Q: What does r2SCAN give for MgO$_{2}$Zn [C2/m]?
A: The hole effective mass (harmonic mean over directions) is 1.066 m_e.

Task: estimate the r2SCAN result for AlGeO$_{5}$Y [Pbam] (sheared by +1.12% between the [100] and [001] axes).
Answer: average nearest-neighbor distance 1.888 Å, shortest Ge–X distance (X in the first shell) 1.758 Å and longest Ge–neighbour distance in the first coordination sphere 1.911 Å

Task: estimate the LAK result for HfPTi [P$\bar{6}$2m].
Answer: formation energy per atom -1.1 eV/atom

Task: estimate the PBEsol result for Cu$_{4}$P$_{3}$S$_{4}$ [P$\bar{1}$] (-0.8% equibiaxial strain in (001)).
Answer: theoretical direct band gap 1.074 eV

Task: estimate the HSE06 result for Mo$_{2}$Ru$_{5}$W$_{3}$ [P4/mmm].
Answer: density of states within about 0.2 eV of the Fermi energy 0.848 states/eV per atom

Task: estimate the LAK result for V2Se3 [R-3c] (remark: not the ground state; doubtful).
Answer: density of states within about 0.2 eV of the Fermi energy 0.839 states/eV per atom

Q: What does vdW-DF2 give for Mn2B [I4/mcm] (-1.5% biaxial strain in the (001) plane)?
A: The atomic volume is 9 Å3/atom.
Measurements on unstrained Mn2B (I4/mcm) find a volume of 9.29 Å³/atom (diffraction).

Q: What does PBEsol give for AuLa$_{2}$LiO$_{2}$Se$_{2}$ [P$\bar{4}$m2]?
A: The CBM effective mass is 0.25 m_e.